First-principles data

We ran DFT-r2SCAN on the (001) surface of LaCu in Pnma and found that its surface energy is 1.03 J/m².
We ran RPBE on the (0001) facet of rhombohedral TlMg in R$\bar{3}$m (remark: relaxed again to a c axis 6% longer than its try's) and found that its adsorption energy of H by RPBE is 0.55 eV.
When orthorhombic PdK$_{2}$As$_{2}$ in Cmcm is calculated with DFT-HSE06, the calculated band gap is 1.56 eV.
We ran DFT-PBE on cubic InAgLa$_{2}$ in Fm$\bar{3}$m and found that its volume is 30.0 Å³ per atom.
We ran DFT-PBE on Sr2Pt2In in Immm and found that its formation energy is -0.78 eV per atom.
When the Tl recoil in GaSb under −0.5% strain is calculated with PBE (frozen lattice), the displacement threshold is 7.37 eV, the least electron energy that displaces is 470 keV, the energy of the Frenkel pair is 5.18 eV and the barrier against return is 2.19 eV.
When He$_\text{i}$ in D019 trititanium aluminide is calculated with DFT-r2SCAN, the binding energy of one added He atom is -3.24 eV, the volume that one added He atom takes up is 4.5 Å³ and the change of the cell's net moment with one He atom added is 0.00 μB.
We ran DFT-r2SCAN on the (01-11) surface of Li2ThN2 in P-3m1 and found that its surface energy is 0.80 J/m².
When 10^20.3 cm⁻³ Nb-doped WSe$_{2}$ from growth at 1100 °C and anion share 0.65 is calculated with r2SCAN (remark: in holes, at the solubility limit), the log10 of the doping limit per cm³ is 21.08.
We ran DFT-r2SCAN on hexagonal InPdLa in P$\bar{6}$2m and found that its density is 8.23 g/cm³, its energy above competing phases is -45 meV/atom, its cohesive energy is 4.36 eV/atom and its states at Fermi level is 0.92 per eV per atom.
We ran r2SCAN+rVV10 on tetragonal ZnKAs in P4/nmm and found that its density is 4.20 g/cm³ and its cohesive energy is 2.45 eV/atom.
When the H$_{3}$CO–Si–Si–OH surface dimer is calculated with DFT-PBE, the strain and crowding energy is 0.13 eV per dimer.
When tetragonal AlLiSi$_{2}$N$_{4}$ in I$\bar{4}$2m is calculated with DFT-r2SCAN, the formation energy is -1.31 eV per atom.
We ran PBEsol on HfO2: monoclinic HfO2 with 3 O added, in charge state −2, structure 2a8e43 and found that its energy from the start is -0.66 eV.
When tetragonal PaAsO in P4/nmm is calculated with DFT-r2SCAN, the formation energy is -2.44 eV per atom.
In experiments on ZnTe (F-43m), the band gap is 2.26 eV and the density is 5.72 g/cm³ (cubic, 298 K). When sphalerite zinc telluride is calculated with DFT-HSE06, the calculated least direct gap is 2.15 eV, the density is 5.51 g/cm³ and the energy above competing phases is -417 meV/atom.
We ran r2SCAN on Cd-doped (10^16.3 cm⁻³) GaSe alloyed with 30% InSe and grown at 510 °C with an anion share of 1 (remark: an upper limit) and found that its log10 of the compensating charge per cm³ is 12.
We ran r2SCAN+rVV10 on orthorhombic MgLaI$_{5}$ in Cmcm and found that its formation energy is -1.52 eV per atom.
When GaSb with 45% GaAs, doped with 10^20 cm⁻³ Zn, grown at 700 °C with anion share 0.5 and 10^−1 bar of hydrogen, annealed at 450 °C is calculated with HSE (33% exact exchange) defect energies in mass action (remark: in holes, at the solubility limit), the log10 of the doping limit per cm³ is 20.26.
When MoS2: monolayer MoS2 with 1 Mo and 2 S removed, structure bf73ea is calculated with PBEsol, the energy from the start is -0.85 eV.
We ran DFT-r2SCAN on Ca5S3Cl4 in C2/m and found that its volume is 27.3 Å³ per atom.
When orthorhombic NbOCl$_{2}$F in Cmcm is calculated with G0W0 from r2SCAN, the calculated band gap by G0W0 is 3.62 eV.
When as-grown Ge:Ga (Ga concentration 10^20.45 cm⁻³, growth at 450 °C) is calculated with HSE (25% exact exchange in Si, 33% in Ge) defect energies in mass action (remark: an upper limit), the log10 of the compensating charge per cm³ is 12.
When vaterite-type thulium orthoborate in C2/c is calculated with a learned potential, on slabs that it relaxed and DFT didn't, the mean surface energy of the equilibrium shape, from slabs that a learned potential relaxed and DFT didn't is 1.20 J/m², the share of the equilibrium shape on its main form of face, from slabs that a learned potential relaxed and DFT didn't is 44 %, the flatness of the equilibrium shape, from slabs that a learned potential relaxed and DFT didn't is 1.04, the elongation of the equilibrium shape, from slabs that a learned potential relaxed and DFT didn't is 1.65 and the sphericity of the equilibrium shape, from slabs that a learned potential relaxed and DFT didn't is 0.88.